Simulation summary

Calculations on C11b molybdenum digermanide with r2SCAN yield a density of 8.872 g/cm³, a mean distance to the nearest neighbour of 2.665 Å, a lattice constant a of 3.320 Å, a lattice constant c of 8.192 Å and a mean distance from Mo to its 10 nearest neighbours of 2.711 Å. When it is measured, the density is 8.91 g/cm³ (β, MoSi2 type, calculated from X-ray cell) and a = 3.313, c = 8.195 Å (β, X-ray diffraction).

With vdW-DF2, we obtain for a sheet of SnGeTe2 (two layers, turned 180°, Sn over a deeper Te) (remark: doubtful) a work function of 4.81 eV.

With HSE06, we obtain for Mg2Zn2SSe3 in Fmm2 (1 + 1 superlattice) a volume of 23.8 Å³ per atom.

Calculations on Ge$_2$Hf$_6$N in P$\bar{3}$1m with PBEsol yield a formation energy of -0.47 eV per atom.

With RPA@r2SCAN, we obtain for yttrium platinum borocarbide in I4/mmm a formation energy of -0.64 eV per atom.

With TM, we obtain for Ag$_2$AsBaSb in I4mm (3 + 3 superlattice) a density of states within about 0.4 eV of the Fermi level of 0.354 states/eV per atom.

With PBEsol, we obtain for CeZrS4 in P4/nmm (2 + 2 superlattice) a volume of 21.1 Å³ per atom.

Calculations on 3R-niobium disulphide with LDA yield a calculated band gap of 0.00 eV. Experiment gives NbS2 (phase not stated) a band gap of 0 eV (a metal, no gap).

With WC, we obtain for Ba2Mg4Au2ZnCd in P4mm (1 + 1 superlattice) a density of states within about 0.4 eV of the Fermi level of 0.643 states/eV per atom.

Calculations on Ge$_4$NiPt in P2/m (1 + 1 superlattice) with SevenNet-0 (machine-learned potential) yield a formation energy of -0.27 eV per atom.

Calculations on NSnTi$_3$ in Cmcm with HSE06 yield a formation energy of -1.05 eV per atom.

With PBEsol, we obtain for AgInSSe in Pc (2 + 2 superlattice) a volume of 25.7 Å³ per atom.

With r2SCAN, we obtain for AuCuIn$_2$Pd$_6$ in C2 (1 + 1 superlattice) a mean distance from Cu to its 12 nearest neighbours of 2.801 Å and a mean distance from Au to its 12 nearest neighbours of 2.839 Å.

With PBEsol+DMFT, we obtain for NiAs-type titanium(II) sulfide a largest lasting moment of a d shell in the paramagnet of 0.193 μB, a largest instantaneous moment of a d shell of 1.623 μB and a mass enhancement of the quasiparticles of 1.284.

With PBEsol+DMFT, we obtain for Co$_2$IrNi$_2$ in P4/n (2 + 2 superlattice) a largest lasting moment of a d shell in the paramagnet of 0.610 μB, a largest instantaneous moment of a d shell of 1.585 μB and a mass enhancement of the quasiparticles of 1.774.

With r2SCAN, we obtain for CdInNaS$_3$ in Cm an electron effective mass of 0.24 electron masses.

Calculations on an ultrathin sheet of Ga$_2$Mn$_2$Se$_5$ with rVV10 (remark: not the ground state) yield a density of states within about 0.2 eV of the Fermi level of 0.280 states/eV per atom and a largest spin moment on one atom of 4.260 μB.

Calculations on CdS$_2$Zn in P4/nmm (2 + 2 superlattice) with r2SCAN yield a density of 5.447 g/cm³, a mean distance to the nearest neighbour of 2.509 Å, a lattice constant a of 3.758 Å, a lattice constant c of 10.44 Å, a mean distance from Cd to its 6 nearest neighbours of 2.685 Å and a mean distance from Zn to its 6 nearest neighbours of 2.599 Å.

With TM, we obtain for AgBa$_2$IrS$_4$ in Amm2 (2 + 2 superlattice) a density of states within about 0.4 eV of the Fermi level of 0.439 states/eV per atom.

With MACE-MPA-0+D3(BJ) (machine-learned potential), we obtain for magnesium metastannate in Cmcm a volume of 10.9 Å³ per atom.

With rev-vdW-DF2, we obtain for Te$_4$VZr in P$\bar{3}$m1 (1 + 1 superlattice) a volume of 27.2 Å³ per atom.

Calculations on α-Ta2C in P-3m1 with r2SCAN+SOC yield a formation energy of -0.74 eV per atom. Experiment gives it a formation enthalpy of -210 kJ/mol (298.15 K).

Calculations on BiInTe$_2$ in R$\bar{3}$m with r2SCAN yield a lattice constant a of 4.550 Å, a lattice constant c of 22.58 Å, a density of 7.126 g/cm³, a mean distance to the nearest neighbour of 3.209 Å and a mean distance from Te to its 6 nearest neighbours of 3.232 Å.

Calculations on delafossite copper scandium oxide in R$\bar{3}$m with MS2 yield a calculated band gap of 2.29 eV. In experiments on CuScO2 (R-3m), the optical gap is 3.88 eV (3-layer polytype, powder, UV-vis absorption spectra).